DFT results

Q: What does LDA (VWN) give for AlSc2 (space group P63/mmc)?
A: The N(E) within ~0.2 eV of EF is 1.283 states/eV per atom.

Q: What does MACE-MPA-0 (machine-learned potential) give for Cr2PbSnO8 (space group Immm)?
A: The volume per atom is 11.8 Å³/atom.

Q: What does optB88-vdW give for a nanosheet of ZrTiPTe2 (space group C2/m) (2 layers thick)?
A: The work function φ is 5.09 eV.

Q: What does revTPSS give for B on the C site (site 4 of 5) in SiC (carborundum) (space group P3m1) (1 out of 20) (remark: doubtful: it includes the strain energy of another functional's geometry)?
A: The substitutional energy is 2.24 eV.

Q: What does r2SCAN meta-GGA give for Al2GaScSe6 (space group R3)?
A: The cell length a is 6.535 Å and the lattice constant c is 17.64 Å.

Q: What does rSCAN give for ordered Ge0.75Si1.25C (space group Pm)?
A: The N(E) within ~0.4 eV of EF is 0.160 states/eV per atom.

Q: What does EAM (force field) give for the (110) surface plane of B2 cobalt monoaluminide (space group Pm-3m) (6.0 Å thin film)?
A: The surface energy per unit area is 1.38 J m-2.

Task: estimate the rev-vdW-DF2 result for a nanosheet of TiS3 (titanium trisulphide) (space group P21/m) (thickness 1 layer).
Answer: cleavage energy Ecl 0.39 J m-2

Q: What does r2SCAN meta-GGA give for AlIn4P2As3 (space group Cm)?
A: The ΔEf is -0.43 eV/atom.

Q: What does AM05 give for In on the Ge site in HfSn2GeN4 (space group Cm) (1 out of 4) (remark: doubtful: it includes the strain energy of another functional's geometry)?
A: The substitutional energy is 1.36 eV.

Task: estimate the HSE06+D3(BJ)-ATM result for P substituting for O (next to 2 Hf) in Ba3HfTi2O9 (space group Cmm2) (1 in 18).
Answer: calculated largest spacing between adjacent energy levels near the Fermi level 1.335 eV, calculated occupied-unoccupied gap 1.304 eV, total magnetization of the cell 1 μ_B and largest on-site spin moment 0.412 μ_B

Q: What does DFT (PBEsol) give for NiPdGeSi (space group Pmn21)?
A: The ΔEf is -0.48 eV/atom.

Task: estimate the SCAN result for neutral antisite Mo on the W sublattice in ordered W0.5Mo0.5N (space group P63/mmc) (32-atom supercell, referenced to the pure elements) (remark: doubtful: it includes the strain energy of another functional's geometry).
Answer: ΔEf -0.69 eV

Q: What does DFT-LDA give for the (010) surface plane of AlGaInBSb4 (space group Cm) (10.7 Å thin film) (remark: doubtful: it includes the strain energy of another functional's geometry)?
A: The surface energy per unit area is 0.42 J m-2.

Task: estimate the revTPSS result for Sc2Sb2Se3Te3 (space group Pm).
Answer: electron effective mass 0.45 m₀

Task: estimate the DFT (PBE) result for PtCo3Si4 (space group R3) (remark: doubtful: it includes the strain energy of another functional's geometry).
Answer: ΔEf -0.50 eV/atom

Task: estimate the DFT (PBEsol) result for Ti2FeS2Se2 (space group C2/m).
Answer: DOS at the Fermi level 0.514 states/eV per atom, Hill-averaged shear modulus GH 81.97 GPa, Young's modulus (Voigt–Reuss–Hill average) 199.6 GPa, Poisson's ratio (Voigt–Reuss–Hill average) 0.217, longitudinal sound speed in the polycrystalline material 6.319 km s⁻¹ and isotropic aggregate VS 3.797 km s⁻¹

Task: estimate the DFT (PBEsol) result for a neutral vacant O site (site 1 of 3) in PbGe3O8 (space group Immm) (24-atom supercell, referenced to the pure elements) (remark: doubtful).
Answer: ΔEf 2.13 eV

Q: What does r2SCAN+rVV10 give for Pb on the Ti site in TiNaO2 (space group R3m) (1 out of 7)?
A: The substitutional energy is 5.71 eV.

Q: What does WC give for the (110) surface plane of Cu2Ni (space group Immm) (10.2 Å thin film)?
A: The surface energy per unit area is 2.21 J m-2.

Task: estimate the rev-vdW-DF2 result for Sn2Ge2S3Te (space group Pm).
Answer: hole eff. mass (directional harmonic avg.) 0.355 m₀

Task: estimate the DFT (PBEsol) result for alpha-PbO2-type tin(IV) oxide.
Answer: volume per atom 12.0 Å³/atom
In experiments on SnO2 (P42/mnm), the volume is 11.91 Å³/atom (diffraction).

Q: What does DFT (PBE) give for P on the S site (site 3 of 3) in ordered CdS0.75Se0.25 (space group R3m) (1 out of 12)?
A: The cell length a is 4.232 Å, the lattice constant c is 41.89 Å, the average distance from the dopant site to its 4 nearest neighbors is 2.536 Å and the change in cell volume per atom is 0.062 %.

Task: estimate the DFT (PBE) result for the (110) surface plane of AuCoFe2 (space group Pmmm) (8.7 Å thin film).
Answer: surface energy per unit area 1.50 J m-2

Task: estimate the DFT (PBEsol) result for neutral interstitial O in ordered Ge0.875Si0.125 (space group Cmm2) (cell size N_atoms = 32).
Answer: greatest distance moved by any host atom 0.523 Å

Q: What does RPBE give for the (100) surface plane of SnSi2 (space group I41/amd) (4.1-Å-thick slab passivated with hydrogen)?
A: The calculated energy band gap is 1.41 eV.

Q: What does GLLB-SC give for a sheet of BiSbS3 (space group R3m) (2 layers)?
A: The calculated direct gap Eg,dir is 1.236 eV.

Q: What does DFT-LDA give for 3R-tantalum disulphide?
A: The N(E) within ~0.2 eV of EF is 0.760 states/eV per atom and the ⟨vF⟩ is 2.799 10⁵ m/s.

Task: estimate the PW91 result for Mn on the Fe site in L21 AlFe2V (1 out of 16) (remark: doubtful: it includes the strain energy of another functional's geometry).
Answer: substitutional energy 0.37 eV

Task: estimate the EAM (force field) result for FeAl3Co4 (space group Im-3m).
Answer: volume per atom 12.5 Å³/atom

Q: What does PBE+D3(BJ) give for a nanosheet of WS2 (tungsten(IV) sulfide) (space group P63/mmc) (thickness 1 layer)?
A: The ionization potential (IP) is 5.69 eV.
Experimentally, WS2 (R3m) has an ionisation energy of 5.74 eV (film, 1 layer).

Task: estimate the DFT (PBEsol) result for the (010) surface plane of ordered NiSi0.5Ge0.5 (space group Pmc21) (17.0 Å thin film).
Answer: mean nearest-neighbour (NN) spacing 2.284 Å, film thickness measured between the outermost atomic centers 15.56 Å and smallest interatomic separation 2.212 Å